Calculated properties

1. Ir7Ag (Fm-3m): MACE-MPA-0 (machine-learned potential) longitudinal sound velocity vl (polycrystalline) 5.376 km s⁻¹, transverse acoustic velocity vT in polycrystalline form 2.934 km s⁻¹, Debye temperature ΘD from the average sound velocity 398.8 K
2. MnNiSb2 (P-3m1): r²SCAN (remark: not the ground state) longitudinal sound velocity vl (polycrystalline) 4.158 km s⁻¹, transverse acoustic velocity vT in polycrystalline form 2.256 km s⁻¹, Debye temperature ΘD from the average sound velocity 278.7 K
3. NbWMoCo5 (Amm2): GGA-PBEsol longitudinal sound velocity vl (polycrystalline) 6.040 km s⁻¹, transverse acoustic velocity vT in polycrystalline form 3.109 km s⁻¹, Debye temperature ΘD from the average sound velocity 450.8 K
4. ScMnNS (P4/mmm): GGA-PBEsol longitudinal sound velocity vl (polycrystalline) 7.160 km s⁻¹, transverse acoustic velocity vT in polycrystalline form 4.304 km s⁻¹, Debye temperature ΘD from the average sound velocity 602.2 K
5. RhGa2 (Fm-3m), fixed RhSn2 cell: PET-OMat-S (machine-learned potential) longitudinal sound velocity vl (polycrystalline) 2.848 km s⁻¹, transverse acoustic velocity vT in polycrystalline form 1.913 km s⁻¹, Debye temperature ΘD from the average sound velocity 222.2 K
6. TaNb (Pmm2): GGA-PBEsol longitudinal sound velocity vl (polycrystalline) 4.558 km s⁻¹, transverse acoustic velocity vT in polycrystalline form 2.065 km s⁻¹, Debye temperature ΘD from the average sound velocity 266.5 K; vs experimental value: Nb0.5Ta0.5 (alloy, Im-3m): Debye temperature 261 K
7. Pd7Cd (Fm-3m): GGA-PBEsol longitudinal sound velocity vl (polycrystalline) 4.689 km s⁻¹, transverse acoustic velocity vT in polycrystalline form 2.177 km s⁻¹, Debye temperature ΘD from the average sound velocity 296.1 K
8. Al5P2As2Sb (C2): GGA-PBEsol longitudinal sound velocity vl (polycrystalline) 6.082 km s⁻¹, transverse acoustic velocity vT in polycrystalline form 3.399 km s⁻¹, Debye temperature ΘD from the average sound velocity 396.2 K
9. TiIrGe (P-6m2): HSE longitudinal sound velocity vl (polycrystalline) 5.363 km s⁻¹, transverse acoustic velocity vT in polycrystalline form 2.734 km s⁻¹, Debye temperature ΘD from the average sound velocity 371.5 K; vs experimental value: TiIrGe (Pnma): Debye temperature 399 K (polycrystal, calorimetric, T^3 term of low-temperature specific heat)
10. Pt2CuZn (Pmmm): r²SCAN longitudinal sound velocity vl (polycrystalline) 4.280 km s⁻¹, transverse acoustic velocity vT in polycrystalline form 2.009 km s⁻¹, Debye temperature ΘD from the average sound velocity 280.1 K
11. Ta2IrCo3Ni2 (Cmmm): GGA-PBEsol longitudinal sound velocity vl (polycrystalline) 5.668 km s⁻¹, transverse acoustic velocity vT in polycrystalline form 3.143 km s⁻¹, Debye temperature ΘD from the average sound velocity 452.0 K
12. α-ZrCr2: MACE-MPA-0 (machine-learned potential) longitudinal sound velocity vl (polycrystalline) 5.845 km s⁻¹, transverse acoustic velocity vT in polycrystalline form 2.331 km s⁻¹, Debye temperature ΘD from the average sound velocity 316.2 K
13. MnFe3PdNi5 (Pmm2): GGA-PBEsol longitudinal sound velocity vl (polycrystalline) 4.891 km s⁻¹, transverse acoustic velocity vT in polycrystalline form 2.872 km s⁻¹, Debye temperature ΘD from the average sound velocity 422.9 K
14. Tl2TeCl4I2 (I4/m): GGA-PBEsol (remark: doubtful) longitudinal sound velocity vl (polycrystalline) 2.071 km s⁻¹, transverse acoustic velocity vT in polycrystalline form 1.115 km s⁻¹, Debye temperature ΘD from the average sound velocity 117.0 K
15. Co7Sn (Fm-3m): MACE-MPA-0 (machine-learned potential) longitudinal sound velocity vl (polycrystalline) 5.506 km s⁻¹, transverse acoustic velocity vT in polycrystalline form 2.889 km s⁻¹, Debye temperature ΘD from the average sound velocity 419.7 K
16. TiFe4Ir (F-43m): MACE-MPA-0 (machine-learned potential) longitudinal sound velocity vl (polycrystalline) 5.030 km s⁻¹, transverse acoustic velocity vT in polycrystalline form 2.903 km s⁻¹, Debye temperature ΘD from the average sound velocity 409.9 K
17. MnRuRhGe (F-43m): MACE-MPA-0 (machine-learned potential) longitudinal sound velocity vl (polycrystalline) 5.920 km s⁻¹, transverse acoustic velocity vT in polycrystalline form 2.940 km s⁻¹, Debye temperature ΘD from the average sound velocity 408.8 K
18. Sc2Fe2Al (Immm): r²SCAN longitudinal sound velocity vl (polycrystalline) 5.096 km s⁻¹, transverse acoustic velocity vT in polycrystalline form 2.482 km s⁻¹, Debye temperature ΘD from the average sound velocity 323.1 K
19. FeCoPt (Pnma): GGA-PBEsol longitudinal sound velocity vl (polycrystalline) 4.838 km s⁻¹, transverse acoustic velocity vT in polycrystalline form 2.263 km s⁻¹, Debye temperature ΘD from the average sound velocity 327.4 K
20. FeIr2Zn (P4/mmm): GGA-PBEsol (remark: not the ground state) longitudinal sound velocity vl (polycrystalline) 4.936 km s⁻¹, transverse acoustic velocity vT in polycrystalline form 2.609 km s⁻¹, Debye temperature ΘD from the average sound velocity 368.9 K
21. Pb7SnTe8 (Fm-3m): MACE-MPA-0 (machine-learned potential) longitudinal sound velocity vl (polycrystalline) 2.925 km s⁻¹, transverse acoustic velocity vT in polycrystalline form 1.631 km s⁻¹, Debye temperature ΘD from the average sound velocity 165.2 K
22. Ca6Mg2N (Fm-3m): PET-OMat-S (machine-learned potential) longitudinal sound velocity vl (polycrystalline) 4.702 km s⁻¹, transverse acoustic velocity vT in polycrystalline form 2.415 km s⁻¹, Debye temperature ΘD from the average sound velocity 257.5 K
23. Ru4Co2MnNi (Amm2): r²SCAN (remark: doubtful) longitudinal sound velocity vl (polycrystalline) 5.943 km s⁻¹, transverse acoustic velocity vT in polycrystalline form 3.273 km s⁻¹, Debye temperature ΘD from the average sound velocity 468.8 K
24. NpN (Fm-3m): MACE-MPA-0 (machine-learned potential) longitudinal sound velocity vl (polycrystalline) 4.434 km s⁻¹, transverse acoustic velocity vT in polycrystalline form 2.357 km s⁻¹, Debye temperature ΘD from the average sound velocity 322.3 K